Computed values

r2SCAN meta-GGA gives Au$_{7}$Ni$_{2}$P (P-6m2) (no spin) a volume of 16 Å³ per atom.
Measurements on Li2Se (Fm-3m) find a volume of 18.05 Å³/atom (diffraction). r2SCAN meta-GGA gives dilithium selenide (F-43m) a volume of 17 Å³ per atom.
r2SCAN+U predicts that LiNi3O4 (I4132) has a volume of 9 Å³ per atom.
In the lab, Tl3VS4 (I-43m) shows a volume of 26.41 Å³/atom (diffraction). DFT (PBE) predicts that thallium vanadium sulfide (I-43m) has a volume of 28 Å³ per atom.
r2SCAN+rVV10 predicts that Cl$_{5}$HgRb$_{3}$ (Fm-3m) has a volume of 40 Å³ per atom.
As measured, CrF2 (P21/c) has a volume of 12.96 Å³/atom (diffraction). DFT (PBE) predicts that CrF2 (P4/nbm) has a volume of 20 Å³ per atom.
Measurements on Ag2Ba (Imma) find a volume of 28.16 Å³/atom (diffraction). r2SCAN meta-GGA gives Ag$_{2}$Ba (P6/mmm) a volume of 30 Å³ per atom.
In experiments on CsCuCl3 (P6122), the volume is 26.94 Å³/atom (diffraction). DFT (PBE) predicts that caesium copper trichloride (Pbcn) has a volume of 31 Å³ per atom.
r2SCAN meta-GGA gives PtSiZr$_{4}$ (P4/nbm) a volume of 20 Å³ per atom.
DFT (PBE) gives MnO$_{3}$Zn (Pnma) a volume of 9 Å³ per atom.
In the lab, GaSe (P63/mmc) shows a volume of 24.24 Å³/atom (diffraction). HSE06+D3 predicts that GaSe (C2/m) has a volume of 25 Å³ per atom.
r2SCAN meta-GGA gives ordered CsGe$_{0.5}$Si$_{0.5}$ (C2/c) a volume of 40 Å³ per atom.
r2SCAN meta-GGA gives Cd$_{5}$Cs$_{2}$K$_{3}$P$_{5}$ (Amm2) a volume of 30 Å³ per atom.
r2SCAN+U predicts that F$_{19}$Mn$_{4}$Rb$_{8}$ (P4mm) has a volume of 19 Å³ per atom.
As measured, NaMnF3 (Pnma) has a volume of 12.76 Å³/atom (diffraction). HSE06 hybrid DFT predicts that sodium trifluoromanganate (P1) has a volume of 13 Å³ per atom.
r2SCAN meta-GGA gives Mn$_{2}$MoO$_{6}$Sc (R3) a volume of 11 Å³ per atom.
r2SCAN meta-GGA predicts that sodium hydroselenide (Ama2) has a volume of 25 Å³ per atom.
Experiment gives CoSn2 (I4/mcm) a volume of 18.42 Å³/atom (diffraction). r2SCAN meta-GGA gives cobalt distannide (I4/mcm) a volume of 18 Å³ per atom.
r2SCAN meta-GGA predicts that AlF$_{6}$Lu (R-3) has a volume of 14 Å³ per atom.
Measurements on Bi2CuKS4 (Cmc21) find a volume of 24.71 Å³/atom (diffraction). r2SCAN+D3 gives Bi$_{2}$CuKS$_{4}$ (Cmc2$_{1}$) a volume of 24 Å³ per atom.
r2SCAN+rVV10 predicts that LaNaO$_{6}$Tc$_{2}$ (Pmc2$_{1}$) has a volume of 12 Å³ per atom.
r2SCAN meta-GGA predicts that AcO$_{4}$Pa (R-3m) has a volume of 15 Å³ per atom.
r2SCAN meta-GGA predicts that Cr$_{2}$F$_{6}$Li (C2/c) has a volume of 11 Å³ per atom.
r2SCAN meta-GGA gives Pt$_{3}$Y$_{2}$Zn (P6$_{3}$/mmc) a volume of 18 Å³ per atom.